C44: calculated and measured

KNbO3 (Pm-3m)
- expt.: 90 GPa (cubic, high-temperature cubic phase)
- calculated, r2SCAN+D4: 102 GPa
- calculated, GGA-PBE: 92.9 GPa
- calculated, HSE06 hybrid DFT: 106 GPa
- calculated, BEEF-vdW: 94.1 GPa
- calculated, PBE0: 106 GPa
- calculated, GGA-PBEsol: 94.99 GPa
- calculated, vdW-DF3-opt2: 94.8 GPa
- calculated, DFT-LDA: 95.7 GPa

pyrargyrite (Ag3SbS3) (R3c)
- expt.: 11.6 GPa (pyrargyrite, single crystal)
- calculated, r2SCAN meta-GGA: 8.5 GPa

CaMg2 (P63/mmc)
- expt.: 19.3 GPa (single crystal, single-crystal measurement)
- expt.: 18.05 GPa (hexagonal, single crystal, 298 K, adiabatic)
- expt.: 19.2 GPa
- calculated, PET-OMat-S (machine-learned potential): 11.49 GPa
- calculated, r2SCAN meta-GGA: 19.2 GPa

B1 CsF
- expt.: 7.03 GPa (NaCl structure, single crystal, 298 K, adiabatic, ultrasonic)
- expt.: 7.58 GPa (rocksalt)
- expt.: 8 GPa (rocksalt, 298 K, room-temperature data)
- calculated, GGA-PBEsol: 7.68 GPa
- calculated, r2SCANh: 7.3 GPa
- calculated, PBE0: 8.1 GPa
- calculated, GGA-PBE: 7.96 GPa
- calculated, LAK: 6.9 GPa
- calculated, r2SCAN meta-GGA: 7.16 GPa
- calculated, HSE06 hybrid DFT: 8.1 GPa
- calculated, vdW-DF3-opt2: 6.9 GPa

magnetite (Fe3O4) (Fd-3m)
- expt.: 97 GPa (spinel, 298 K)
- expt.: 98.7 GPa (magnetite, spinel, single crystal, 298 K)
- expt.: 97.1 GPa (magnetite, single crystal, 298 K)
- calculated, BLYP: 65.4 GPa
- calculated, rVV10: 59 GPa
- calculated, RPBE: 56.7 GPa
- calculated, BEEF-vdW: 57.7 GPa
- calculated, GGA-PBE: 60.6 GPa
- calculated, DFT-LDA: 63.3 GPa
- calculated, AM05: 63.4 GPa
- calculated, GGA-PBEsol: 61.4 GPa

AlB2-type CrB2
- expt.: 143.1 GPa (single crystal, 300 K, rectangular parallelepiped resonance)
- calculated, HSE06 hybrid DFT: 169 GPa
- calculated, r2SCANh: 142 GPa
- calculated, r2SCAN meta-GGA: 147 GPa
- calculated, GGA-PBE: 150 GPa
- calculated, optB86b-vdW: 153 GPa
- calculated, PBE0: 172 GPa
- calculated, GGA-PBEsol: 181.4 GPa
- calculated, DFT-LDA: 195 GPa

rock-salt NaI
- expt.: 7.42 GPa (NaCl type, single crystal, 298 K, adiabatic)
- expt.: 7.33 GPa (cubic, single crystal)
- calculated, DFT-LDA: 7.51 GPa
- calculated, HSE06 hybrid DFT: 7.5 GPa
- calculated, PBE0: 7.5 GPa
- calculated, r2SCAN meta-GGA: 8.12 GPa
- calculated, r2SCAN+D4: 8.3 GPa
- calculated, vdW-DF-cx: 6.9 GPa
- calculated, B3LYP: 7.8 GPa
- calculated, GGA-PBE: 6.99 GPa

Yb (Fm-3m)
- expt.: 17.7 GPa (single crystal)
- calculated, GGA-PBEsol: 21.05 GPa
- calculated, PET-OMat-S (machine-learned potential): 22.55 GPa
- calculated, r2SCAN meta-GGA: 10.71 GPa